First-principles data

With r2SCAN+U, we obtain for Zn11Fe6Ti6O32 in C2/m a calculated least direct gap of 2.26 eV.
Calculations on monoclinic MnSb$_{2}$S$_{4}$ with HSE06 hybrid DFT yield a calculated band gap of 1.8 eV. As measured, MnSb2S4 (phase not stated) has a band gap of 1.0 eV (600 to 750 K, thermal gap, electrical conductivity).
With r2SCAN meta-GGA, we obtain for BaGe4O9 in P321 a volume of 13 Å³ per atom. In experiments on BaGe4O9 (P3), the volume is 13.17 Å³/atom (diffraction).
With HSE06 hybrid DFT, we obtain for CsScTe$_{2}$ in No. 166 a volume of 36 Å³ per atom.
Calculations on the (0001) surface of La5Sn3Se in P63/mcm with r2SCAN+rVV10 yield a work function of 2.8 eV.
Calculations on SnB$_{6}$ in No. 164 with r2SCAN meta-GGA yield a formation energy of 0.1 eV per atom.
Calculations on interstitial H in Cd3Sn2TeI4Br4 in P-3m1 with the study of a defect (r2SCAN+rVV10, against HSE06's band edges) yield a defect's formation energy in mid-gap, under the growth that favours it of 1.23 eV.
Calculations on KCdP in No. 194 with r2SCAN meta-GGA yield a shear modulus of 22 GPa and a Young's modulus of 55 GPa.